PBE+D3(BJ) predicts that a sheet of SnGeSe₄ (P2/m, #10) (1L nanosheet) has an E_vac − E_CBM of 5.49 eV.

DFT (PBE) gives the I_Te defect (site 2 of 4) in a sheet of BiSbSeTe₂ (1 out of 8) a lattice constant a of 4.369 Å, a lattice parameter b of 7.462 Å, a vertical distance between the top and bottom atoms of 7.390 Å, a ⟨d⟩ from the doped site to its 6 NNs of 3.319 Å and a relative variation of the area per atom of 2.851 %.

DFT (PBE) predicts that the S_O defect (site 2 of 6) in MgZn₅O₆ (P3m1, #156) (1 out of 18) has a lattice constant a of 3.316 Å, a c of 15.95 Å, a ⟨d⟩ from the doped site to its 4 NNs of 2.272 Å and a change in average atomic volume of 2.887 %.

hybrid DFT (HSE06) gives the Vac_Zn⁰ defect in CdZnO₂ (P-4m2, #115) (supercell size: 32 atoms) (remark: doubtful) a total spin magnetic moment of the cell of 2 Bohr magnetons.

PET-OMAD-S (machine-learned potential) gives K₂AgInCl₆ (Fm-3m, #225) a longitudinal wave speed c_L in a polycrystal of 3.759 km s⁻¹, a transverse sound velocity v_t of the polycrystalline aggregate of 1.741 km s⁻¹ and a Θ_D (elastic) of 194.5 K.

hybrid DFT (HSE06) gives a sheet of BiSb₅Se₆Te₃ a computed bandgap energy of 1.23 eV.

DFT (r2SCAN) gives the (100) surface of SnSi2Ge3 (I-4m2) (4.1 Å film, hydrogen-capped) a centre-to-centre vertical distance between the film's highest and lowest atoms other than hydrogen of 2.144 Å and a d_min (non-H atoms only) of 2.368 Å.

PET-OMat-S (machine-learned potential) gives nickel tungsten oxide (NiWO₄) (P2/c, #13) a volume per atom of 11.2 Å³ per atom. Experimentally, NiWO4 (P2/c) has a volume of 10.65 Å³/atom (diffraction).

DFT (PBE) predicts that the (110) face of roquesite (copper indium disulfide) (9.9 Å thin film) has a VBM depth below vacuum of 5.08 eV. Measurements on CuInS2 (I-42d) find an ionisation energy of 5.05 eV.

DFT (PBEsol) gives the P_Sn defect (site 2 of 6) in Sn₆C₅Ge (P3m1, #156) (1 out of 18) (remark: doubtful: the cell isn't fully relaxed) a N(E) within ~0.4 eV of E_F of 0.167 states/eV per atom.

DFT (PBE) predicts that L12-ordered Fe₃Pt has a lattice constant a of 3.742 Å, a theoretical density of 11.49 g/cm^3, a mean NN distance of 2.646 Å and a min. internuclear distance of 2.646 Å. In the lab, it shows a = 3.727 Å.

DFT (PBEsol) gives the (111) face of face-centered cubic elemental ruthenium (10.9 Å thin film) a surface energy σ of 2.79 J m-2.

DFT (PBEsol) predicts that TaIrO₄ (Pmn2₁, #31) has a N(E) within ~0.4 eV of E_F of 0.352 states/eV per atom.

PET-OMat-S (machine-learned potential) gives a sheet of GeIn₂Te₄ (R3m, #160) (1L nanosheet) (remark: doubtful: it includes the strain energy of another functional's geometry) an E_f of -0.19 eV atom⁻¹.

DFT (PBE) gives the (101) face of LaMn₂Si₂ (I4/mmm, #139) (3.8 Å thin film) a mean NN distance of 2.499 Å, a distance between the top and bottom atomic planes of the slab of 2.801 Å and a min. internuclear distance of 2.350 Å.

PBE+D3(BJ) predicts that alpha-argentic fluoride (Pbca, #61) has a volume per atom of 14.3 Å³ per atom. As measured, AgF2 (Pbca) has a volume of 13.59 Å³/atom (diffraction).

DFT (r2SCAN) predicts that the (11-20) face of InGaAs₂ (P3m1, #156) (8.3 Å thin film) has an E_vac − E_CBM of 3.81 eV.

DFT (PBE) predicts that NiAl₄ (I4/m, #87) has a volume per atom of 14.6 Å³ per atom.

DFT (LDA) gives a neutral Se-on-W antisite (site 2 of 3) in W3MoSSe7 (P3m1) (36-atom cell, from the pure elements) (remark: doubtful: it includes the strain energy of another functional's geometry) an E_f of 5.12 eV.

DFT (PBEsol) gives the (11-20) face of In₄GaSb₅ (R3m, #160) (6.8 Å thin film) a mean NN distance of 2.770 Å, a distance between the top and bottom atomic planes of the slab of 5.191 Å and a min. internuclear distance of 2.628 Å.

DFT (PBE) gives WSiGe (Pmmn) (remark: doubtful: it includes the strain energy of another functional's geometry) an E_f of -0.07 eV atom⁻¹.

DFT (PBE) predicts that the Liᵢ⁰ defect in 2H-carborundum (P6₃mc, #186) (supercell size: 36 atoms) has a maximum host-atom displacement Δr_max of 0.102 Å.

DFT (PBE) predicts that the (010) face of HfZrSi₂ (Pmc2₁, #26) (5.3 Å thin film) has a N(E) within ~0.2 eV of E_F of 1.051 states/eV per atom.

DFT (PBEsol) gives Ru₄Te₅Se₃ (R3, #146) a theoretical density of 8.852 g/cm^3, a mean NN distance of 2.556 Å, a lattice constant a of 8.832 Å, a c of 10.66 Å, a mean separation ⟨d⟩ between tellurium and its 4 closest neighbors of 2.628 Å and a mean separation ⟨d⟩ between selenium and its 4 closest neighbors of 2.572 Å.